When NaBeH3 in P212121 is calculated with r²SCAN, the volume is 10.1 Å³ per atom.
When the sodium magnesium manganese oxide Na3MgMnO5 in Cm (double counting: following, kelvin: 600) is calculated with PBEsol+DMFT at 600 K, paramagnetic, the paramagnetic bandgap E_g calculated with DMFT is 0.0 eV, the maximum single-axis long-lived local moment of the paramagnetic phase from DMFT is 2.2 μB and the maximum root-mean-square z component of the instantaneous local moment in DMFT is 2.64 μB.
We ran r²SCAN on antiperovskite Ca3AuN and found that its magnetic moment is 0.00 μ_B/atom.
We ran PBEsol on LiAsSe2 in Cm and found that its density is 4.84 g/cm³.
We ran r²SCAN on the copper zinc titanium sulfide Cu2ZnTiS4 in I-4 and found that its ΔE_f is -0.90 eV atom⁻¹.
When the barium silver silicide BaAgSi in Immm is calculated with r²SCAN, the shear elastic modulus is 18 GPa and the modulus of elasticity is 48 GPa.
When the lithium copper niobium oxide LiCuNbO4 in C2/c is calculated with LDA, the density is 4.98 g/cm³.
We ran GW (G₀W₀@r²SCAN) on Si5P4H10 in P1 (start: r²SCAN) and found that its theoretical bandgap energy is 5.09 eV.
When RbV2HTe2 in P4/mmm is calculated with r²SCAN+rVV10, the magnetic moment is 0.00 μ_B/atom.
When HgF (mercurous fluoride) in I4/mmm is calculated with r²SCAN+D4, the volume is 18.2 Å³ per atom. In the lab, it shows a volume of 18.25 Å³/atom (diffraction).
We ran r²SCAN on the lithium thorium germanide LiThGe in I4/mmm and found that its magnetic moment is 0.14 μ_B/atom.
We ran r²SCAN on the titanium oxide Ti3O in R-3c and found that its density is 4.88 g/cm³, its energy above the convex hull of competing phases is 10 meV/atom, its cohesive energy is 5.74 eV atom⁻¹ and its DOS(E_F) is 0.43 per eV per atom.
When the (001) facet of rubidium potassium rhodium oxide Rb6K3Rh2O9 in C2/m is calculated with learned potential, on a structure that it relaxed and DFT didn't, the MLIP adsorption energy E_ads of H at the MLIP-relaxed geometry is -1.85 eV.
We ran r²SCAN on the barium europium copper oxide Ba2EuCu4O8 in Cmmm and found that its ΔE_f is -1.79 eV atom⁻¹.
We ran r²SCAN+U on CaMnO2Cl in Cmcm and found that its volume is 16.8 Å³ per atom.
When MnS2 (manganese disulfide) in Fd-3m is calculated with r²SCAN+rVV10, the volume is 18.1 Å³ per atom. As measured, MnS2 (Pa-3) has a volume of 18.76 Å³/atom (diffraction).
We ran r²SCAN on Na2VTeO6 in Ima2 and found that its volume is 12.8 Å³ per atom.
When (HCl)(AsCl4)(Cl2)Cl in P-1 is calculated with r²SCAN+rVV10, the volume is 26.4 Å³ per atom.
When BaBeO2 in I4/mcm is calculated with HSE06, the theoretical bandgap energy is 4.83 eV.
We ran r²SCAN+rVV10 on Ni8PbBi intermetallic in Cm and found that its ΔE_f is 0.08 eV atom⁻¹.
When TlAuF4 in P4/mbm (gap: HSE06) is calculated with the Bethe-Salpeter equation (on r²SCAN's bands, from HSE06's gap), the optical gap (first bright exciton, based on the HSE06 fundamental gap) is 2.14 eV.
We ran r²SCAN+D4 on Li6AsI3 in P63mc and found that its ΔE_f is -1.10 eV atom⁻¹.
When the lithium yttrium aluminum oxide Li2YAlO4 in I-42m is calculated with r²SCAN, the volume is 10.2 Å³ per atom.
When Ba2OI2 in Ibam is calculated with an optimally tuned hybrid with spin-orbit coupling, the theoretical bandgap energy is 4.63 eV.